thortveitite (Sc2Si2O7) [C2/m], -0.5% uniaxial strain along [001]; r2SCAN; atomic volume: 11.5 Å³ per atom [lab value: unstrained Sc2Si2O7 (C2/m): volume = 11.47 Å³/atom (diffraction)]
In2BiSe [R-3m]; HSE06; atomic volume: 27.7 Å³ per atom
Fr2LuAgBr6 [Fm-3m], uniaxial strain ε = +1.5% along [110]; PBEsol; atomic volume: 33.8 Å³ per atom
Be2Mg2STe3 [P-4m2]; MACE-MPA-0+D3(BJ) (machine-learned potential); atomic volume: 24.5 Å³ per atom
GaBN2 [Cm]; LDA; atomic volume: 8.4 Å³ per atom
TiAg2In [P2/m]; BEEF-vdW; atomic volume: 19.3 Å³ per atom
double perovskite barium zinc tungstate, +2.4% (110) biaxial strain; PBEsol; atomic volume: 13.6 Å³ per atom [lab value: unstrained Ba2ZnWO6 (Fm-3m): volume = 13.37 Å³/atom (diffraction)]
Pd5Sn [R32]; PBEsol; atomic volume: 15.3 Å³ per atom
AlGaTe5 [I-4]; PBEsol; atomic volume: 30.3 Å³ per atom
Nb6TaZn [I4/mmm]; HSEsol; atomic volume: 17.2 Å³ per atom
CoTlSi [P21/m]; PBEsol; atomic volume: 16.2 Å³ per atom
InGaN2 [P-4m2]; GFN1-xTB (tight binding); atomic volume: 14.8 Å³ per atom